First-principles data

compound; space group; system; lab value; functional; result
NbSiC2; P-4m2; phosphorus substituting for carbon, on 1 of 16 sublattice sites; -; PBEsol; "a 3.210 Å; c-axis lattice parameter 4.862 Å; average nearest-neighbor distance at the 4-coordinate dopant site 2.369 Å; relative change in volume per atom 2.418 %"
ZnK3H5; I4/mcm; -; a = 7.582, c = 11.167 Å (diffraction); PBEsol; "a 7.347 Å; c-axis lattice parameter 10.99 Å"
PdPtSi2; P4mm; aluminum substituting for silicon (next to 4 Pd and 2 Pt), on 1 of 16 sublattice sites; -; PBE; "a 3.415 Å; c-axis lattice parameter 5.025 Å; average nearest-neighbor distance at the 6-coordinate dopant site 2.583 Å; relative change in volume per atom 0.077 %"
ordered Ta0.2Nb0.8N; Amm2; carbon substituting for nitrogen (site 3 of 5), 10% C substitution; -; r²SCAN; "a 2.873 Å; cell length b 2.959 Å; c-axis lattice parameter 25.65 Å; average nearest-neighbor distance at the 6-coordinate dopant site 2.231 Å; relative change in volume per atom 0.465 %"
TiTaC2; R-3m; Cl substituting for C, 1 in 14; -; r²SCAN; "a 3.156 Å; c-axis lattice parameter 15.43 Å; average nearest-neighbor distance at the 6-coordinate dopant site 2.466 Å; relative change in volume per atom 3.802 %"
SnSi7; R3m; Co substituting for Si (site 4 of 7), under +1% of biaxial strain in the (0001) plane, 3.57% Co; -; PBE; "a 4.004 Å; c-axis lattice parameter 38.50 Å; average nearest-neighbor distance at the 4-coordinate dopant site 2.260 Å; relative change in volume per atom -0.956 %"
W2Mo2Se3Te5; P3m1; -; -; rev-vdW-DF2; "a 3.444 Å; c-axis lattice parameter 27.46 Å"
Sc4AlN5; R-3m; -; -; PBE; "a 3.142 Å; c-axis lattice parameter 38.32 Å"
Bi2Mg2Ba; P-3m1; cesium substituting for barium, on 1 of 6 sublattice sites; -; PBE; "a 4.915 Å; c-axis lattice parameter 8.433 Å; average nearest-neighbor distance at the 6-coordinate dopant site 3.707 Å; relative change in volume per atom 1.499 %"
SnCdS2; P4/mmm; -; -; PBEsol; "a 3.930 Å; c-axis lattice parameter 5.551 Å; crystallographic density D_x 5.717 g/cm^3; average nearest-neighbor distance 2.776 Å; shortest nearest-neighbor distance 2.776 Å"
GaAu5; R32; -; -; PBEsol; "a 4.991 Å; c-axis lattice parameter 14.01 Å"
C; R-3m; -; C (phase not stated): density 3.52 g/cm³ (denser of two forms listed); rev-vdW-DF2; "a 2.465 Å; c-axis lattice parameter 20.43 Å; crystallographic density D_x 2.226 g/cm^3; average nearest-neighbor distance 1.423 Å; average interlayer distance d 3.406 Å"